First-principles data

Q: What does PBEsol give for c-boron nitride (uniaxially strained by -1.2% along [110])?
A: The computed smallest direct gap is 8.538 eV.
Measurements on BN (hexagonal layered, P63/mmc) find a smallest direct gap of 6.36 eV (film, 300 K, photocurrent excitation spectroscopy).

Task: estimate the PBE0 result for hexagonal tripotassium antimonide.
Answer: computed smallest direct gap 1.501 eV
As measured, K3Sb (P63/mmc) has a band gap of 1.1 eV (hexagonal, Na3As type, n-type).

Q: What does PBE give for In2GeHfO7 [Cm]?
A: The computed smallest direct gap is 2.442 eV.

Task: estimate the SCAN result for cubic SrHfO3 [Pm-3m].
Answer: computed smallest direct gap 4.583 eV
Measurements on SrHfO3 (Pnma) find a band gap of 6.1 eV (film, spectroscopic ellipsometry).

Task: estimate the HSE06@PBE result for InGa2AlP4 [Amm2] ((100) biaxial strain, ε = -3%).
Answer: computed smallest direct gap 1.662 eV

Task: estimate the LDA result for SrPbAsI [Pmm2] (remark: doubtful: the gap is so narrow that the bands may be crossed or inverted).
Answer: computed smallest direct gap 0.981 eV

Q: What does rSCAN give for TiO2 (titania) [P3121] (uniaxially strained by +0.5% along [0001])?
A: The computed smallest direct gap is 3.833 eV.
In the lab, unstrained TiO2 (anatase, I41/amd) shows a smallest direct gap of 3.5 eV.

Task: estimate the SCAN result for rock-salt RbCl [Fm-3m] (at 4.5 GPa).
Answer: computed smallest direct gap 6.140 eV
Experiment gives RbCl (Fm-3m) at ambient pressure a band gap of 8.3 eV.

Task: estimate the HSE06 result for h-ScN [P63/mmc].
Answer: computed smallest direct gap 2.245 eV
As measured, ScN (rock-salt, Fm-3m) has a smallest direct gap of 2.1 eV.

Q: What does RPBE give for ZrSiO4 (zirconium orthosilicate) [Cmmm]?
A: The computed smallest direct gap is 1.466 eV.

Task: estimate the PBEsol result for In2AlN3 [I-4m2].
Answer: computed smallest direct gap 0.484 eV

Task: estimate the HSE06 result for CsRbCl8 [Pc].
Answer: computed smallest direct gap 3.951 eV

Q: What does HSE06@PBE give for ZnO (zinc(II) oxide) [P42/mnm]?
A: The computed smallest direct gap is 2.565 eV.
Experiment gives ZnO (P63mc) a band gap of 3.2 eV (bulk).

Q: What does PBEsol give for Li4CaMgSi2 [R3m] ((0001) biaxial strain, ε = +2%) (remark: doubtful: the gap is so narrow that the bands may be crossed or inverted)?
A: The computed smallest direct gap is 0.611 eV.

Task: estimate the HSE06 result for Cd2SSe [P3m1].
Answer: computed smallest direct gap 1.783 eV

Q: What does HSE06@PBE give for chalcopyrite zinc germanium diarsenide?
A: The computed smallest direct gap is 0.917 eV.
Experimentally, it has a band gap of 1.15 eV (chalcopyrite, 300 K).